CdAlGaSe3Te (No. 1), (100) in-plane biaxial strain of +3% | r2SCAN+SOC | energy difference ΔE with respect to the unstrained lattice: 10.34 meV per atom | mean in-plane stress σ_∥ (positive = tensile): 1.916 GPa
Sc6AlSnC2 (No. 225) | M06-SX | calculated energy band gap: 0.00 eV
HfNi4Al3 (No. 123) | PBEsol | heat of formation: -0.61 eV per atom
Cu2GeS3 (No. 157) | PET-MAD-S 1.6 (machine-learned potential) | arithmetic mean of the Voigt and Reuss shear moduli: 26.47 GPa | Young's modulus (Voigt–Reuss–Hill average): 70.86 GPa | energy relative to the Cmc21 phase: 94.24 meV per atom | ν_H: 0.339 | isotropic aggregate V_P: 4.945 km/s | transverse elastic wave velocity in the polycrystal: 2.443 km/s; vs experimental value: Cu2GeS3 (high-temperature cubic, F-43m): longitudinal speed of sound 5.66 km/s (polycrystal, ultrasonic)
ordered Mo0.5W0.5Co3 (No. 65) | LDA | net magnetic moment μ: 0.26 μB/atom
Pb2SnS3 (No. 59) | PBEsol | unit cell dimension a: 4.126 angstrom | b-axis lattice constant: 12.39 angstrom | unit cell dimension c: 5.882 angstrom | theoretical density: 6.950 g/cm³ | avg. NN distance r_NN: 2.843 angstrom
wurtzite-kesterite Ag2ZnSiS4 | r2SCAN | softest optical mode frequency at q = 0 (negative if unstable): 34.10 1/cm
MoAu2Cu (P4/mmm) | AM05 (remark: doubtful) | mean carrier speed at the Fermi energy: 4.435 10⁵ m/s
GaAl2P2Sb (I-4m2) | PBEsol | V/N: 23.0 Å3/atom
TaRuN (No. 129) | r2SCAN | calculated energy band gap: 0.00 eV
Zn6S2TeSe3 (No. 1), -1.5% uniaxial deformation along [001] | PBEsol | softest optical mode frequency at q = 0 (negative if unstable): 53.72 1/cm | average high-frequency dielectric constant: 7.323 | long-wavelength refractive index n_∞ averaged over polarisation directions: 2.706
ordered Cs2ZnSn0.5Si0.5 (No. 38) | LDA (remark: doubtful: it includes the strain energy of another functional's geometry) | heat of formation: -0.10 eV per atom
ordered Zr0.5Ti0.5GeO4 (No. 71) | r2SCAN | unit cell dimension a: 5.954 angstrom | b-axis lattice constant: 6.444 angstrom | unit cell dimension c: 6.573 angstrom | theoretical density: 5.430 g/cm³ | avg. NN distance r_NN: 1.924 angstrom
ordered AlSe0.5S0.5 (No. 160) | PET-OMAD-S (machine-learned potential) | heat of formation: -0.52 eV per atom
ordered Sn0.25Si0.75 (No. 164) | SCAN (remark: doubtful: the gap is so narrow that the bands may be crossed or inverted) | calculated energy band gap: 0.14 eV
ordered KBaAs0.5P0.5 (No. 115) | r2SCAN (remark: doubtful) | m_h* (harmonic average over directions): 1.308 mₑ
Y10PN (P2/m), +3% biaxial strain in the (001) plane | HISS | electronic DOS in a window of about ±0.4 eV centered on the Fermi energy: 1.036 states/eV per atom | energy difference ΔE with respect to the unstrained lattice: 20.62 meV per atom | mean in-plane stress σ_∥ (positive = tensile): 3.457 GPa
27R-SiC (R3m), -3% uniaxial strain along [1-100] | non-SCC DFTB (tight binding) (remark: without LO-TO splitting) | highest Γ-point phonon frequency: 893 1/cm; vs experimental value: unstrained SiC (3C (zinc blende), F-43m): highest zone-centre phonon 797.5 cm⁻¹ (292 K, FTIR reflectance)
InN (F-43m) | revM06 | calculated energy band gap: 2.03 eV; vs experimental value: band gap 0.61 eV (zincblende, direct)
Ga2PBi (No. 156) | LDA (VWN) | calculated energy band gap: 0.00 eV
Nb3Ru2Mo4 (P-3m1) | PBEsol | arithmetic mean of the Voigt and Reuss shear moduli: 98.69 GPa | Young's modulus (Voigt–Reuss–Hill average): 262.2 GPa | elastic stiffness c11: 376.9 GPa | elastic stiffness c12: 179.3 GPa | elastic stiffness c13: 200.1 GPa | elastic stiffness c33: 379.8 GPa
Ti5Nb (No. 189) | PET-OMAD-S (machine-learned potential) | softest optical mode frequency at q = 0 (negative if unstable): 97.78 1/cm
MnHgS2 (P3m1), on the lattice of CdHgS2 | HSE06 | calculated energy band gap: 0.97 eV
MgRuIrAl (No. 216) | HSE06 | softest optical mode frequency at q = 0 (negative if unstable): 138.6 1/cm